Computed values

When PdIn2GeS4 (P1) is calculated with DFT-HSE06, the computed direct band gap is 1.75 eV.

When CdZn3O4 (No. 115) is calculated with DFT-HSE06, the computed direct band gap is 1.70 eV, the density ρ is 5.99 g/cm³ and the signed distance to the hull of all other phases (positive above) is 32 meV per atom. In the lab, CdZn3O4 (alloy, P63mc) shows a band gap of 2.46 eV (film, near-band-edge luminescence).

When CaPb4Se5 (No. 139) is calculated with DFT-HSE06, the computed direct band gap is 1.13 eV.

When Sr2SnO4 (P42/ncm) is calculated with DFT-HSE06, the computed direct band gap is 4.57 eV. In experiments on Sr2SnO4 (Cmce), the optical gap is 4.6 eV (roughly, at an unstated temperature, by optical absorption).

When Cs6RbNaPb8 (No. 205) is calculated with DFT-HSE06, the computed direct band gap is 1.31 eV and the computed E_g (with SOC) is 1.04 eV.

We ran r2SCANh on Mg4TiN4 (No. 2) and found that its computed direct band gap is 3.01 eV, its density ρ is 3.15 g/cm³ and its signed distance to the hull of all other phases (positive above) is 35 meV per atom.

We ran PBE0 on BaCaSiO3(CN2) (Cc) and found that its computed direct band gap is 5.69 eV, its computed E_g (with SOC) is 5.58 eV, its density ρ is 3.39 g/cm³ and its signed distance to the hull of all other phases (positive above) is 33 meV per atom.

When Hg5S4O14 (No. 2) is calculated with DFT-HSE06, the computed direct band gap is 1.52 eV and the computed E_g (with SOC) is 1.50 eV.

We ran DFT-HSE06 on Na2Ga3N3H2 (R3m) and found that its computed direct band gap is 2.61 eV, its density ρ is 4.18 g/cm³ and its signed distance to the hull of all other phases (positive above) is 45 meV per atom.

When pyrochlore Gd2Ge2O7 is calculated with DFT-HSE06, the computed direct band gap is 5.01 eV and the computed E_g (with SOC) is 4.69 eV.

When LiAgCo2O4 (No. 194) is calculated with r2SCAN+U, the computed direct band gap is 2.48 eV.

When Cs4Fe3AuAl3H18 (P2/m) is calculated with DFT-HSE06, the computed direct band gap is 2.74 eV and the computed E_g (with SOC) is 2.71 eV.

We ran DFT-HSE06 on Mg4ZnSe5 (No. 160) and found that its computed direct band gap is 3.05 eV.

We ran DFT-HSE06 on Er7In9O24 (No. 148) (remark: 4f levels left out) and found that its computed direct band gap is 3.59 eV and its computed E_g (with SOC) is 3.52 eV.

We ran r2SCAN+U on Cs2CuAuO2 (P42/mnm) and found that its computed direct band gap is 1.66 eV and its computed E_g (with SOC) is 1.62 eV.

We ran DFT-HSE06 on PbBiHfO4Cl (P21/c) and found that its computed direct band gap is 1.42 eV.

We ran DFT-HSE06 on BaWNF5 (No. 33) and found that its computed direct band gap is 5.25 eV and its density ρ is 5.96 g/cm³.

When SrCaSn2N4 (No. 166) is calculated with r2SCAN+rVV10, the computed direct band gap is 1.85 eV.

We ran DFT-HSE06 on Ca2Ge3O8 (R-3m) and found that its computed direct band gap is 4.96 eV and its computed E_g (with SOC) is 4.56 eV.

We ran DFT-HSE06 on LiDy2VO6 (No. 6) (remark: 4f levels left out) and found that its computed direct band gap is 2.45 eV and its computed E_g (with SOC) is 2.41 eV.

When PrAuO2 (R-3m) is calculated with DFT-HSE06 (remark: 4f levels left out), the computed direct band gap is 3.70 eV.

When ZrSnO4 (No. 47) is calculated with DFT-HSE06, the computed direct band gap is 3.74 eV, the computed E_g (with SOC) is 3.75 eV, the density ρ is 6.11 g/cm³ and the signed distance to the hull of all other phases (positive above) is 33 meV per atom.

When Na3Li3Lu4O9 (No. 8) is calculated with DFT-HSE06, the computed direct band gap is 4.71 eV, the density ρ is 6.32 g/cm³ and the signed distance to the hull of all other phases (positive above) is 49 meV per atom.

We ran DFT-HSE06 on Pt2SnO6 (Pm) and found that its computed direct band gap is 2.99 eV, its density ρ is 8.79 g/cm³ and its signed distance to the hull of all other phases (positive above) is 40 meV per atom.